Calculated properties

LaNiSb (F-43m) was studied in DFT-PBEsol, where its stiffness matrix element C44 equals 25.84 GPa, its Poisson's ratio from the Hill-averaged bulk and shear moduli equals 0.297, its longitudinal acoustic velocity (polycrystalline average) equals 4.353 km s⁻¹, its transverse elastic wave velocity in the polycrystal equals 2.337 km s⁻¹ and its elastic Debye temperature θD equals 272.7 K.
In₂GaAl₃Sb₆ (P3m1) was studied in DFT (LDA) (remark: doubtful: it includes the strain energy of another functional's geometry), where its formation energy per atom equals -0.1 eV/atom.
ordered In₀.₇₅Ga₀.₂₅N (I-42m) was studied in DFT-HSE06, where its calculated lowest direct bandgap equals 0.936 eV.
Within DFT-PBEsol, B2 PdCu (Pm-3m) (remark: without LO-TO splitting) is found to have an ω_max(Γ) of 223 cm-1.
BaLa2S4 (Fd-3m) was studied in DFT-PBEsol, where its electron effective mass m* equals 0.64 m0.
Within optB88-vdW, Ti (titanium) (P6/mmm) (-1.5% [0001] uniaxial strain) is found to have a volume of 17 A^3/atom. In experiments on unstrained Ti (P63/mmc), the volume is 17.64 Å³/atom (diffraction).
Ba₂AgP (R-3m) was studied in DFT-r2SCAN, where its electron effective mass m* equals 0.34 m0.
NiAu₈ (I4/mmm) was studied in EAM (force field), where its arithmetic mean of the Voigt and Reuss shear moduli equals 32.40 GPa, its VRH Young's modulus equals 91.35 GPa, its stiffness matrix element C11 equals 222.3 GPa, its stiffness matrix element C12 equals 126.4 GPa, its stiffness matrix element C13 equals 156.7 GPa and its stiffness matrix element C33 equals 191.7 GPa.
Within DFT-r2SCAN, PbCd₂Te₃ (Cc) is found to have a lowest Γ-point phonon frequency excluding acoustic modes (imaginary reported as negative) of 17.34 cm-1, an ε∞ (isotropic average) of 7.973 and a long-wavelength index of refraction (isotropic average) of 2.824.
Within MACE-MPA-0 (machine-learned potential), BaAgO₂ (P4/mmm) is found to have a formation energy per atom of -1.5 eV/atom.
Within DFT-PBEsol, Sn₂HfGeN₄ (Cm) (+1% [010] uniaxial strain) is found to have a volume of 15 A^3/atom.
Within DFT-PBEsol, Ba2CoAl (R3m) (on the lattice of Ba2CoGa) (remark: without LO-TO splitting) is found to have an ω_max(Γ) of 289 cm-1.
Ge5Si2C (Cmm2) was studied in MS-B86bl, where its DOS within ~0.2 eV of EF equals 0.057 states/eV per atom.
Ni₂Si (dinickel silicide) (Fm-3m) was studied in HSEsol, where its DOS within ~0.2 eV of EF equals 0.494 states/eV per atom and its ⟨vF⟩ equals 6.680 10⁵ m/s.
Na₂Pd₃O₄ (Immm) (-2% [001] uniaxial strain) was studied in MACE-MPA-0 (machine-learned potential), where its ΔE vs. the undeformed cell equals 2.282 meV atom⁻¹ and its uniaxial tensile stress (negative in compression) equals -2.944 GPa.
MgTe (magnesium telluride) (F-43m) (-2% isotropic strain within the (111) plane) was studied in DFT-HSE06, where its calculated band-gap energy equals 3.3 eV. When unstrained MgTe (zincblende, F-43m) is measured, the band gap is 3.4 eV (direct, low temperature).
HfAgCu₄ (F-43m) was studied in r2SCAN-L, where its volume equals 14 A^3/atom.
WHfZrO₆ (P312) was studied in PET-OMat-S (machine-learned potential), where its stiffness matrix element C44 equals 52.85 GPa, its Poisson's ratio from the Hill-averaged bulk and shear moduli equals 0.385, its longitudinal acoustic velocity (polycrystalline average) equals 5.601 km s⁻¹, its transverse elastic wave velocity in the polycrystal equals 2.420 km s⁻¹ and its elastic Debye temperature θD equals 351.0 K.
Within AM05, Y₂MnRe₃Al₄C₂ (Fmmm) (in the Y₂MnFe₃Al₄C₂ lattice) is found to have a magnetic moment of 0.1 Bohr magnetons per atom.
Within DFT-PBEsol, AgSnSb (F-43m) (+2.25% [001] uniaxial strain) is found to have a volume of 26 A^3/atom.
Within DFT-r2SCAN, RbKMgO₂ (I4mm) (in the RbKCdO₂ lattice) is found to have a calculated band-gap energy of 1.3 eV.
half-Heusler HfPtGe (F-43m) (+1.2% uniaxial strain along [001]) was studied in DFT-PBEsol, where its lowest Γ-point phonon frequency excluding acoustic modes (imaginary reported as negative) equals 168.8 cm-1, its isotropic average of the lattice thermal conductivity tensor at 300 K equals 17.95 W m⁻¹ K⁻¹, its lattice contribution to the thermal conductivity normal to the c axis at 300 K equals 17.95 W m⁻¹ K⁻¹, its phonon thermal conductivity along the c-axis at 300 K equals 17.95 W m⁻¹ K⁻¹ and its isotopically pure lattice thermal conductivity κ_pure at 300 K, averaged over x, y and z equals 18.48 W m⁻¹ K⁻¹.
Within SevenNet-l3i5+D3(BJ) (machine-learned potential), MgHg3SSe2Te (Cm) (-1.2% biaxial strain in the (100) plane) (remark: without LO-TO splitting) is found to have an ω_max(Γ) of 330 cm-1.
AlVCl₆ (R-3) was studied in DFT-r2SCAN, where its volume equals 21 A^3/atom.
Within DFT-PBEsol, BaB₂PbO₆ (R-3) is found to have a volume of 14 A^3/atom.
CaMg₂P₂O₈ (P-3) was studied in mBJ, where its electron effective mass m* equals 0.57 m0.
Within DFT-r2SCAN, Hf₂TaNb₅S₁₂ (P1) is found to have a max. Γ phonon freq. (computed cell) of 424.2 cm-1.
Al₅Sn (Cmmm) was studied in PET-MAD-S 1.6 (machine-learned potential), where its lowest Γ-point phonon frequency excluding acoustic modes (imaginary reported as negative) equals 57.60 cm-1.
Within MS0, In₃GaTe₂S₂ (Cm) is found to have a directionally averaged hole effective mass (harmonic mean) of 0.390 m0.
Within GAM, Al₃GaP₂N₂ (I4/mmm) (remark: doubtful: the cell and its end members may not have kept one structure) is found to have an energy relative to the composition-weighted average of Ga₂PN and Al₂PN in their P4/mmm forms of 13.78 meV atom⁻¹.
Fr₂Na₆Te₃Se (Fmm2) was studied in DFT-PBEsol, where its low-frequency dielectric constant equals 9.
Cs3SO4Cl (P-43m) was studied in MS2, where its electron effective mass m* equals 0.50 m0.